Simulation summary

Q: What does r2SCAN+rVV10 give for CdPbSe4Sn2 (space group C2/m, #12)?
A: The computed minimum vertical band gap is 0.739 eV.

Task: estimate the GW (G₀W₀@r2SCAN) result for F6PbZn (space group R-3, #148) (+2% strain applied along the [1-100] axis).
Answer: computed minimum vertical band gap 5.104 eV

Task: estimate the DD-RSH-CAM result for InGaAlP3 (space group P3m1) (+1% biaxial strain in the (0001) plane).
Answer: computed minimum vertical band gap 1.881 eV

Q: What does DFT (PBEsol) give for AsCdP (space group C2, #5)?
A: The computed minimum vertical band gap is 1.096 eV.

Q: What does hybrid DFT (HSE06) give for SnGeO2 (space group P4mm) (-4.5% biaxial strain in the (001) plane, other dimensions held)?
A: The computed minimum vertical band gap is 2.466 eV.

Task: estimate the DFT (PBEsol) result for BaCaSe4Sr2 (space group P2/m, #10) (-1% strain applied along the [100] axis).
Answer: computed minimum vertical band gap 1.874 eV

Task: estimate the r2SCANh result for As2CaLi4 (space group R-3m, #166).
Answer: computed minimum vertical band gap 2.831 eV

Task: estimate the hybrid DFT (HSE06) result for ordered AlP0.5Sb0.5 (space group R3m, #160) (+2.25% strain applied along the [0001] axis).
Answer: computed minimum vertical band gap 1.203 eV, strain energy 4.894 meV/atom and σ (uniaxial, tension positive) 2.828 GPa

Q: What does MS2 give for cubic BaF2 (starting from the CaF2 prototype)?
A: The computed minimum vertical band gap is 7.240 eV.
When it is measured, the smallest direct gap is 11.0 eV (far-UV reflectance).

Task: estimate the sX-LDA result for FeIrTaZn (space group F-43m, #216) (remark: doubtful).
Answer: computed minimum vertical band gap 0.938 eV

Q: What does DFT (PBEsol) give for BeHg3TeS3 (space group R3m)?
A: The computed minimum vertical band gap is 0.453 eV.

Q: What does DD-r2SCANH give for I2Se2Zr (space group C2/m, #12)?
A: The computed minimum vertical band gap is 2.381 eV.